{"compound": "ordered Sn0.3Ge0.4Si0.3", "space_group": "Cm", "system": "under biaxial strain of -3% in the (001) plane", "method": "r²SCAN", "electronic DOS in a window of about ±0.2 eV centered on the Fermi energy [states/eV per atom]": 0.086, "E(ε) − E(0) [meV/atom]": 20.05, "half-trace of the in-plane stress tensor (compression negative) [GPa]": -4.123}
{"compound": "In2BN3", "space_group": "P6_3mc", "method": "r²SCAN", "computed E_g (direct) [eV]": 0.683}
{"compound": "LiAg3H4F8", "space_group": "R-3m", "system": "under an applied pressure of 6 GPa", "method": "LDA", "remark": "doubtful", "hole effective mass (harmonic mean over directions) [m₀]": 7.516}
{"compound": "CrCo3", "space_group": "R-3m", "method": "MEAM (force field)", "remark": "without LO-TO splitting", "top zone-centre optical mode [cm^-1]": 249}
{"compound": "Mg3SeTe2", "space_group": "P3m1", "method": "LDA", "atomic volume [Å3/atom]": 30.6}
{"compound": "ordered Al0.8In0.2N", "space_group": "Immm", "method": "PET-OMat-S (machine-learned potential)", "atomic volume [Å3/atom]": 9.4}
{"compound": "Al2O3", "space_group": "R3m", "system": "-0.75% biaxial strain in the (0001) plane", "method": "rigid-ion Morse (force field)", "atomic volume [Å3/atom]": 8.7, "experiment": "unstrained Al2O3 (R-3c): volume = 8.49 Å³/atom (298 K, diffraction)"}
{"compound": "SbB3N4", "space_group": "Imm2", "method": "MACE-MPA-0 (machine-learned potential)", "remark": "doubtful: it includes the strain energy of another functional's geometry", "E_f [eV per atom]": -0.12}
{"compound": "HfVNb2N4", "space_group": "P2/m", "method": "r²SCAN", "electronic DOS in a window of about ±0.2 eV centered on the Fermi energy [states/eV per atom]": 0.520}
{"compound": "BaPbSn2O6", "space_group": "P4/mmm", "system": "+1% [001] uniaxial strain", "method": "r²SCAN", "E(ε) − E(0) [meV/atom]": 0.954, "σ_uniaxial (tensile > 0) [GPa]": 2.421}
{"compound": "Al3B5N8", "space_group": "Imm2", "system": "at 4.5 GPa", "method": "rev-vdW-DF2", "d_max from N to its first coordination shell [Å]": 1.625, "ΔV/V_0 [%]": -8.932}
{"compound": "CuCl2", "system": "sheet, +0.5% biaxial strain in its plane", "method": "PBE", "largest local spin magnetic moment μ_spin [μB]": 0.490}
{"compound": "MgCdNF", "space_group": "P3m1", "system": "+3% biaxial strain in the (0001) plane, other dimensions held", "method": "PBEsol", "computed energy band gap [eV]": 0.00}
{"compound": "ZnCd2F2Br4", "space_group": "P4/mmm", "method": "SCAN", "remark": "doubtful: it includes the strain energy of another functional's geometry", "E_f [eV per atom]": -1.42}
{"compound": "Mg6AgSb", "space_group": "Amm2", "method": "r²SCAN", "electronic DOS in a window of about ±0.2 eV centered on the Fermi energy [states/eV per atom]": 0.301}
{"compound": "TaMoGeSi3", "space_group": "Amm2", "method": "r²SCAN", "atomic volume [Å3/atom]": 14.4}
{"compound": "ordered Sc0.75In0.25N", "space_group": "Cmmm", "method": "PBE", "computed energy band gap [eV]": 0.75}
{"compound": "RuMo4", "space_group": "I4/mmm", "system": "under an applied pressure of 3 GPa", "method": "SevenNet-0 (machine-learned potential)", "remark": "doubtful: it relaxed to a cell whose proportions differ from the given one's by over 8%", "atomic volume [Å3/atom]": 15.5}
{"compound": "ordered Cd0.5Zn0.5S0.5Se0.5", "space_group": "R3m", "method": "PBE", "calculated density [g/cc]": 4.832, "average distance from each atom to its closest neighbor [Å]": 2.440, "lattice parameter a [Å]": 4.123, "c [Å]": 20.23, "Cd-site bond length averaged over the 4 nearest neighbours [Å]": 2.582}
{"compound": "Fe4Co3Pd", "space_group": "Im-3m", "system": "-1.5% uniaxial strain along [111]", "method": "SevenNet-l3i5 (machine-learned potential)", "E(ε) − E(0) [meV/atom]": 1.763, "σ_uniaxial (tensile > 0) [GPa]": -3.030}
{"compound": "Mn2CoNi", "space_group": "Pmmm", "system": "-1.5% biaxial strain in the (001) plane", "method": "PBEsol", "remark": "doubtful", "E(ε) − E(0) [meV/atom]": 7.056}
{"compound": "CuPt-ordered In0.5Ga0.5Sb", "system": "under biaxial strain of +1.2% in the (0001) plane", "method": "PBE", "lowest zone-centre optic mode frequency (negative when imaginary) [cm^-1]": 36.76}
{"compound": "Y2Ni2BiSb", "space_group": "R3m", "system": "under biaxial strain of -1.5% in the (0001) plane", "method": "PET-OMat-S (machine-learned potential)", "atomic volume [Å3/atom]": 21.6}
{"compound": "Y6FeNi", "space_group": "Pmc2_1", "method": "PBE", "atomic volume [Å3/atom]": 26.0}
{"compound": "zinc-blende indium antimonide", "space_group": "F-43m", "system": "-0.5% [111] uniaxial strain", "method": "r²SCAN+rVV10", "E(ε) − E(0) [meV/atom]": 0.191, "σ_uniaxial (tensile > 0) [GPa]": -0.351}
{"compound": "ZrVSe4", "space_group": "Pc", "method": "SevenNet-l3i5 (machine-learned potential)", "remark": "doubtful: it relaxed to a cell whose proportions differ from the given one's by over 8%", "K_0 [GPa]": 55}
{"compound": "RuV2WO10", "space_group": "Pmn2_1", "system": "under biaxial strain of +3% in the (001) plane", "method": "r²SCAN", "d_max from Ru to its first coordination shell [Å]": 1.843, "(001) out-of-plane strain [%]": -3.859}
{"compound": "LiScCoH5", "space_group": "P4/nmm", "system": "under biaxial strain of -3% in the (001) plane", "method": "HSE06", "remark": "doubtful: the step to a band edge, which was taken from another method's bands, may not hold here", "computed E_g (direct) [eV]": 1.412}
{"compound": "Pt2GeSi", "space_group": "P4/mmm", "method": "PBEsol+SOC", "electronic DOS in a window of about ±0.2 eV centered on the Fermi energy [states/eV per atom]": 0.520, "average Fermi velocity [10⁵ m/s]": 5.991}
{"compound": "LaOBiS2", "space_group": "P4/nmm", "method": "r²SCAN+D3(BJ)", "computed energy band gap [eV]": 1.12, "experiment": "band gap = 1.1 eV (layered BiS2-type, ceramic, 300 K, ultraviolet photoemission)"}
{"compound": "Ni3Ag3Al2", "space_group": "R3m", "system": "under an applied pressure of 20 GPa", "method": "PBEsol", "lattice parameter a [Å]": 4.097, "c [Å]": 20.25, "calculated density [g/cc]": 9.368, "average distance from each atom to its closest neighbor [Å]": 2.442, "Al-site bond length averaged over the 14 nearest neighbours [Å]": 2.684}
{"compound": "Cs2PbCl3I3", "space_group": "R3m", "method": "SevenNet-l3i5+D3(BJ) (machine-learned potential)", "remark": "without LO-TO splitting", "top zone-centre optical mode [cm^-1]": 234}